Simulation summary

At the LDA level, KH (space group Fm-3m) shows a hole conductivity effective mass (directional harmonic mean) of 0.920 m₀, a Hill-averaged shear modulus GH of 12.88 GPa, an E_Hill of 31.29 GPa, a C11 of 41.90 GPa, a C12 of 6.48 GPa and a C44 of 10.39 GPa.
As measured, TaB2 (P6/mmm) has a = 3.078, c = 3.265 Å (AlB2 type) and a density of 12.54 g/cm³ (hexagonal, theoretical density from lattice). At the PBEsol level, AlB2-type TaB2 (space group P6/mmm, #191) shows a unit-cell parameter a of 3.087 Å, a cell parameter along the c axis of 3.290 Å, a ρ of 12.39 g/cc, an average nearest-neighbor distance of 1.997 Å and a mean interatomic distance between tantalum and its 12 nearest neighbouring atoms of 2.425 Å.
Experiment gives NaSbF6 (Fm-3m) a volume of 17.13 Å³/atom (diffraction). According to PBEsol, NaSbF6 (space group Fm-3m) has a mean atomic volume of 18.4 Å³ per atom.
According to r²SCAN, TiMo3 (space group P2/m, #10) (cell parameters taken from WMo3) has a calculated electronic band gap of 0.00 eV.